Computed values

AlB2-type CaSi2 (space group P6/mmm)
functional: DFT (r2SCAN)
volume: 20.4 Å³ per atom
experiment: CaSi2 (P-3m1): volume 22.25 Å³/atom (diffraction)

La2ZrAg (space group P4/mmm)
functional: DFT (r2SCAN)
volume: 28.7 Å³ per atom

K2LiCu2Cl6 (space group C2/m)
functional: r2SCAN+rVV10
volume: 24.1 Å³ per atom

Sn2Y4Ge (space group C2/m)
functional: DFT (r2SCAN)
volume: 27.7 Å³ per atom

Co2MgSbO6 (space group R3)
functional: r2SCAN+U
volume: 10.3 Å³ per atom

SnScSr (space group P4/nmm)
functional: DFT (r2SCAN)
volume: 31.4 Å³ per atom

Ba2InBiAs (space group P21/m)
functional: r2SCAN+rVV10
volume: 38.5 Å³ per atom

TiZrCSe (space group P-3m1)
functional: DFT (r2SCAN)
volume: 15.0 Å³ per atom

Mn3Zr2Si (space group P63/mmc)
functional: DFT (r2SCAN)
volume: 16.2 Å³ per atom

Ni2TiSc2 (space group Immm)
functional: DFT (r2SCAN)
volume: 16.8 Å³ per atom

Pd6P (space group P21/c)
functional: DFT (r2SCAN)
volume: 15.0 Å³ per atom
experiment: volume 14.72 Å³/atom (diffraction)

Ba2Ru2Ge2C (space group C2/m)
functional: DFT (r2SCAN)
volume: 23.0 Å³ per atom

MnDyCsCl6 (space group P312)
functional: r2SCAN+U+rVV10
volume: 33.2 Å³ per atom

CaTlAsI6 (space group P312)
functional: r2SCAN+rVV10
volume: 41.5 Å³ per atom

Cu2F3 (space group C2/c)
functional: DFT (r2SCAN)
volume: 11.9 Å³ per atom

Fe7Hf4Ge6 (space group Im-3m)
functional: DFT (r2SCAN)
volume: 14.7 Å³ per atom